First-principles data

RuCu2 [No. 225] was studied in DFT-r2SCAN, where its volume per atom equals 15.5 Å³/atom.

Ti7CN6 [No. 166] was studied in DFT-r2SCAN, where its a-axis lattice constant equals 3.002 Å, its cell parameter along the c axis equals 51.48 Å, its mass per unit volume equals 5.344 g cm⁻³, its average distance from each atom to its closest neighbor equals 2.117 Å, its minimum first-shell coordination distance d_min of C equals 2.122 Å and its maximum first-shell bond length around carbon equals 2.122 Å.

AlCo6P4 [No. 187] was studied in DFT-PBEsol, where its density of states N(E) averaged over approximately E_F ± 0.4 eV equals 0.591 states/eV per atom.

ordered In0.25Al0.75N [No. 8] (keeping the GaAl3N4 lattice) was studied in DFT-r2SCAN, where its electron effective mass equals 0.29 m₀.

Li3SeS2 [P4/mmm] was studied in DFT-PBE, where its mass per unit volume equals 2.849 g cm⁻³, its average distance from each atom to its closest neighbor equals 2.685 Å, its a-axis lattice constant equals 2.948 Å, its cell parameter along the c axis equals 10.99 Å and its mean distance d_avg of the 12 nearest atoms from the Li site equals 2.837 Å.

Within DFT-PBE, GeZnTe2 [No. 166] is found to have a density of states N(E) averaged over approximately E_F ± 0.2 eV of 0.307 states/eV per atom and an average Fermi velocity of 6.923 10⁵ m/s.

Within DFT-PBE, CoNi2TeO6 [No. 146] (biaxially strained by +3% in the (0001) plane) is found to have a volume per atom of 11.1 Å³/atom.

lithium calcium hexafluoroaluminate (LiCAF) was studied in PBE0@PBE, where its calculated min. direct gap equals 10.70 eV. As measured, it has a band gap of 12.65 eV (single crystal, synchrotron VUV reflection and luminescence excitation spectra).

ordered HfS0.5Se1.5 [No. 156] was studied in rev-vdW-DF2, where its calculated min. direct gap equals 1.204 eV. Experiment gives HfS0.5Se1.5 (alloy, P-3m1) a band gap of 1.35 eV (300 K, optical absorption edge).

GeC [Cm] was studied in MACE-MPA-0 (machine-learned potential), where its E_form equals 0.67 eV/atom.

ZrNb2Co2Pd7 [No. 59] was studied in DFT-PBE, where its max. atomic spin moment m_s equals 0.350 μB.

scandium mononitride [No. 225] (keeping the TiN lattice) was studied in DFT-PBE, where its average distance from each atom to its closest neighbor equals 2.126 Å and its mean distance d_avg of the 6 nearest atoms from the Sc site equals 2.126 Å.

H12CuSnN2O6 [P-1] (+3% biaxial strain in the (100) plane, other dimensions held) was studied in r²SCAN+D3(BJ), where its average distance from each atom to its closest neighbor equals 1.092 Å, its minimum first-shell coordination distance d_min of Sn equals 2.055 Å and its maximum first-shell bond length around tin equals 2.109 Å.

Within rev-vdW-DF2, GeTaCSn [No. 156] is found to have a density of states N(E) averaged over approximately E_F ± 0.2 eV of 0.491 states/eV per atom.

Y5GaN6 [No. 187] was studied in DFT-r2SCAN, where its calculated E_gap equals 1.38 eV.

Within PET-OMat-S (machine-learned potential), ordered Sn1.5Si0.5Pb [No. 8] (remark: without LO-TO splitting) is found to have a highest Γ-point phonon frequency of 292 cm⁻¹.